Sn4CSi3 (space group Amm2), +1% biaxial strain in the (001) plane; PET-MAD-S 1.6 (machine-learned potential); V/N 24.5 Å3/atom
strontium magnesium iridium silicide SrMg2Ir4Si4 (space group I-42m), -3% uniaxial strain along [100]; DFT-PBEsol; V/N 17.5 Å3/atom
Fe5Pb intermetallic (space group P4/mmm); DFT (r2SCAN); V/N 14.3 Å3/atom
CuSbTe (space group Pmn2_1); MACE-MPA-0 (machine-learned potential); V/N 24.5 Å3/atom
Mg2SiS4 (space group P-3m1); AM05; V/N 19.9 Å3/atom
pyrite-type PtP2 (space group Pa-3); SevenNet-0 (machine-learned potential); V/N 15.9 Å3/atom; vs experimental value: volume = 15.40 Å³/atom (diffraction)
ordered Ba0.5Sr0.5Al2S4 (space group C222), +1% biaxial strain in the (100) plane; PET-MAD-S 1.6 (machine-learned potential); V/N 25.2 Å3/atom
AsSe (space group Cmc2_1), at 4.5 GPa; vdW-DF-C09; V/N 21.3 Å3/atom; vs experimental value: AsSe (P21/c) at ambient pressure: volume = 26.63 Å³/atom (diffraction)
rock salt ZnSe; DFT-PBEsol; V/N 18.3 Å3/atom; vs experimental value: ZnSe (F-43m): volume = 22.55 Å³/atom (diffraction)
ScSiGeTaO8 (space group I-4m2), +0.8% biaxial strain in the (001) plane; DFT-PBEsol; V/N 10.9 Å3/atom
keatite (SiO2) (space group P43212); DFT-PBEsol; V/N 14.3 Å3/atom; vs experimental value: volume = 13.34 Å³/atom (diffraction)
ordered ZrMo1.5W0.5O8 (space group P1), +0.5% biaxial strain in the (001) plane; PET-OMAD-S (machine-learned potential); V/N 13.0 Å3/atom
CoVAl intermetallic (space group I4mm); DFT (r2SCAN); V/N 12.2 Å3/atom
Sr2CaNSb (space group Imma); DFT-PBEsol; V/N 25.6 Å3/atom
Al4As3N (space group Pm-3m); PET-OMat-S (machine-learned potential); V/N 16.4 Å3/atom
Sr2CaBr6 (space group C2/m), +0.75% uniaxial strain along [001]; PET-OMAD-S+D3(BJ) (machine-learned potential); V/N 31.5 Å3/atom
Er2CuO4 (space group I4/mmm); SevenNet-l3i5 (machine-learned potential); V/N 12.3 Å3/atom
Ir3Rh5 intermetallic (space group P4/mmm); DFT (r2SCAN); V/N 14.0 Å3/atom
In3BN3Sb (space group P3m1); SCAN+rVV10; V/N 16.4 Å3/atom
silver gallium telluride AgGaTe2 (space group Amm2); DFT (r2SCAN); V/N 31.2 Å3/atom; vs experimental value: AgGaTe2 (I-42d): volume = 29.51 Å³/atom (diffraction)
nickel germanide NiGe (space group F-43m); DFT-PBEsol; V/N 18.0 Å3/atom; vs experimental value: NiGe (Pnma): volume = 13.40 Å³/atom (diffraction)
magnesium tin zinc selenide MgSnZnSe3 (space group P3m1); PET-OMat-S (machine-learned potential); V/N 22.7 Å3/atom
ordered Zr0.75Ti0.25O2 (space group P-43m), -1.2% biaxial strain in the (001) plane; rigid-ion Morse (force field); V/N 10.9 Å3/atom
NiPbH6 (space group R-3m); DFT (r2SCAN); V/N 9.1 Å3/atom
nickel copper oxide NiCuO6 (space group R-3); DFT-PBEsol; V/N 8.6 Å3/atom
WPt4Cu3 (space group I4/mmm); EAM (force field); V/N 13.8 Å3/atom
Cs2FeBrF6 (space group I4/mmm), +1.2% uniaxial strain along [110]; LDA+U; V/N 18.4 Å3/atom
silver palladium oxide Ag2PdO2 (space group Immm), +2% biaxial strain in the (010) plane; DFT (r2SCAN); V/N 14.0 Å3/atom; vs experimental value: unstrained Ag2PdO2 (Immm): volume = 13.56 Å³/atom (diffraction)
ordered Rb2K4Sb0.5As0.5Bi (space group Imm2), at 1 GPa; MACE-MPA-0 (machine-learned potential); V/N 42.2 Å3/atom
fcc Mo; DFT-PBEsol; V/N 15.5 Å3/atom; vs experimental value: Mo (Im-3m): volume = 15.58 Å³/atom (diffraction)
strontium titanium oxide SrTiO3 (space group R-3c); DFT (r2SCAN); V/N 11.9 Å3/atom; vs experimental value: SrTiO3 (Pm-3m): volume = 11.85 Å³/atom (diffraction)
hafnium tin platinum sulfide HfSnPt2S8 (space group C2/m); DFT (r2SCAN); V/N 21.7 Å3/atom